Calculated properties

MS0 run on ordered In0.5Ga0.5Sb in Pmc21, (0 1 0) slab, 7.7 Å film finished: electron affinity = 4.03 eV
DFT-PBEsol run on ordered Ta0.25Nb1.75C in P-1, far pair finished: electronic density of states near the Fermi level (within about 0.4 eV) = 0.465 states/eV per atom
DFT (r2SCAN) run on La3Ag2Al4 in C2/m finished: length of lattice vector a = 11.33 angstrom, lattice parameter b = 4.718 angstrom, c lattice constant = 8.909 angstrom, theoretical density = 5.593 g/cm3, nearest-neighbor distance averaged over all atoms = 2.885 angstrom, lattice angle β of the conventional cell = 112.6 degrees
DFT-PBEsol run on Sr2GaSbP in P21/m, (0 1 0) slab, 4.4 Å film finished: electron affinity = 3.39 eV
hybrid DFT (HSE06) run on Nb6MoCr in I4/mmm, Sb substituting for Cr, 1 in 4 finished: energy of substitution = -1.80 eV
r2SCANh run on orthorhombic AGSe finished: computed bandgap energy = 1.53 eV; vs experiment: AgGaSe2 (Pna21): band gap 1.83 eV (nanostructure, UV-vis absorption edge extrapolation)
r2SCAN+rVV10 run on CaMgP2Se6 in R3, 2D slab, 3 layers finished: VBM depth below vacuum = 6.50 eV
EV93 run on Cd3HgS3Se in Cm, Au substituting for Hg, 1 in 4 (remark: doubtful: the moment doesn't fit the electron count, so bands are partly filled on this k-mesh) finished: M_tot per cell = 0.717 Bohr magnetons, maximum site-projected spin moment = 0.179 Bohr magnetons